Computed values

According to HSE06+D3, InSeBr (P3m1) has a computed bandgap energy of 2.61 eV.

At the HISS level, Sc₂HfZr₃Zn₆ (I4mm) shows a computed bandgap energy of 0.00 eV.

According to non-SCC DFTB+LJ (tight binding), C₄₆H₅₄Si₂ (P1̄) (remark: doubtful) has an electron effective mass of 8.45 mₑ.

At the r2SCAN level, BeSnPBi (Cc) shows an avg. NN distance at the Bi site (2 neighbors) of 2.564 Å.

According to rev-vdW-DF2, HgO (P6₃mc) (remark: doubtful) has a volume per atom of 17.9 Å3/atom. Experiment gives HgO (Imm2) a volume of 16.13 Å³/atom (diffraction).

At the HSE06 level, IrCr₂SbO₈ (Cmmm) (remark: doubtful) shows a maximum local spin moment of 2.797 Bohr magnetons.

According to r²SCAN0, C₂H₁₂F₆N₆Ti (C2/m) (biaxially strained by +2.4% in the (001) plane, cell otherwise fixed) has a computed bandgap energy of 5.79 eV.

At the SevenNet-l3i5 (machine-learned potential) level, AlNbO₄ (P2₁2₁2) shows a bulk elastic modulus of 195 GPa.

According to r2SCAN, GaCoF6 (R-3) (on the lattice of CrCoF6) has a total magnetic moment per atom of 0.50 μB per atom.

At the HSE06 level, Ga2Al2NP3 (P3m1) (-1.5% uniaxial strain along [0001]) shows a volume per atom of 17.5 Å3/atom.

At the SCAN+rVV10 level, MgPt8 (I4/mmm) shows a computed bandgap energy of 0.00 eV.

At the PBEsol level, Mg₂HgS₂Te (Imm2) shows a bulk elastic modulus of 49 GPa.